Simulation summary

According to HSE06 hybrid DFT, Ca2PdH6 [I4/mmm] has a theoretical bandgap energy of 0.00 eV.
According to r2SCAN meta-GGA, Pt2Cu9Au [P4/mmm] has an orbital-resolved DOS at EF for Pt 5d (eV⁻¹ per Pt atom) of 0.21, an orbital-resolved DOS at EF for Cu 3d (eV⁻¹ per Cu atom) of 0.11 and an orbital-resolved DOS at EF for Au 5d (eV⁻¹ per Au atom) of 0.047.
At the r2SCAN meta-GGA level, TiNb3 [P4/mmm] shows an unscreened free-electron (Drude) plasma energy of 6.19 eV, a minimum unscreened plasma energy over polarizations of 5.72 eV, an energy of the lowest-lying plasmon of 10.45 eV, a negative of the ratio of the real to the imaginary part of the permittivity at 633 nm of 0.45, a solar absorptance of an opaque sample of 31 % and a visible light transmittance of a 10 nm film of 29 %.
At the r2SCAN meta-GGA level, Sr8IrGa2 [C2/m] shows a R(450 nm) of 48 %, a R(550 nm) of 50 %, a R(633 nm) of 52 % and a R(650 nm) of 52 %.
At the HSE06 hybrid DFT level, BaNi(CO3)2 [R-3m] shows a theoretical bandgap energy of 4.89 eV.
According to r2SCAN meta-GGA, SrPtAl6 [P4/mmm] has a theoretical band gap with SOC of 0.00 eV.
At the r2SCAN meta-GGA level, PtCu [P4/mmm] (remark: metallic, and in good metals electrons carry most of the heat) shows a Wiedemann–Franz electronic thermal conductivity at 300 K of 120 W/(m·K), a K/G of 3.34, a longitudinal wave velocity of 4.34 km/s, a shear wave velocity of 2.01 km/s, a Debye sound velocity vD of 2.26 km/s, a Debye temperature of 283 K and a minimum lattice thermal conductivity of 0.82 W/(m·K). Experimentally, PtCu (R-3m) has a Debye temperature of 313.6 K (calorimetric, specific heat below 30 K).
According to r2SCAN meta-GGA, Y4CoRh3 [P4/mmm] (remark: metallic, and in good metals electrons carry most of the heat) has a K/G of 2.41, a longitudinal wave velocity of 4.61 km/s, a shear wave velocity of 2.38 km/s, a Debye sound velocity vD of 2.67 km/s, a Debye temperature of 293 K and a minimum lattice thermal conductivity of 0.71 W/(m·K).
At the r2SCAN+rVV10 level, KMnSb [P4/nmm] shows an energy separation to the next valence band of the same spin of 0.00 eV.
At the r2SCAN meta-GGA level, La3PdSi3 [Imm2] shows a principal EFG component Vzz at the Pd site of 19.5 ×10²¹ V/m², a palladium electric field gradient (EFG) asymmetry parameter of 0.02, an absolute value of the nuclear quadrupole coupling constant of palladium of 311 MHz and a highest Pd NQR frequency of 93.3 MHz.
According to r2SCAN meta-GGA, KLiIrBr6 [P-31c] has an average spin moment ms per Ir site including the moments it induces of 1 μ_B.
At the r2SCAN meta-GGA level, CaLaPtGa [Amm2] shows a color coordinate L* of 76, a CIELAB a* (+ red, − green) of 7, a CIE b* of 7 and a CIELAB chroma C* of 10.